DFT results

Crystal & Space group & System & expt. & Functional & Result \\
\hline
tetragonal BLaNV & P4/nmm, tetragonal & - & - & DFT-PBEsol & elastic stiffness c12 157.5 GPa; elastic stiffness c13 82.03 GPa; elastic stiffness c33 296.8 GPa; elastic stiffness c44 62.54 GPa; Poisson's ratio νH in the Hill approximation 0.309; polycrystalline P-wave velocity 6.149 km s⁻¹ \\
tetragonal RhSe2 & P42/mnm, tetragonal & - & - & DFT-PBEsol & min. optical phonon freq. at Γ (imag. as negative) -104.1 cm⁻¹ \\
HfZr3N4 & Pm-3m & - & - & DFT-PBEsol & polycrystalline P-wave velocity 7.411 km s⁻¹; isotropic aggregate VS 4.275 km s⁻¹; Debye temperature (elastic) 622.8 K \\
trigonal CMoW & P3m1, trigonal & - & - & DFT-PBEsol & elastic stiffness c13 232.5 GPa; elastic stiffness c33 531.9 GPa; elastic stiffness c44 160.0 GPa; intraband plasma frequency ωp (isotropic average) 6.750 eV; intraband plasma frequency ωp (E ∥ ab) 6.197 eV; ħω_p,c 7.738 eV \\
tetragonal AlAs3In2 & I-4m2, tetragonal & using the In2AlP3 cell parameters & - & HSE06@PBE & theoretical Eg 1.74 eV \\
α-Bi2Mg3 & P-3m1, trigonal & - & bulk modulus 37 GPa (trigonal CaAl2Si2-type, 300 K, equation of state fit to powder XRD) & DFT (LDA) & bulk elastic modulus 43 GPa \\
RuB2 & Pmmn & - & volume 8.97 Å³/atom (diffraction) & vdW-DF & mean atomic volume 9.4 A^3/atom \\
tetragonal MoW2 & I4/mmm, tetragonal & - & - & PET-OMAD-S (machine-learned potential) & mean atomic volume 15.6 A^3/atom \\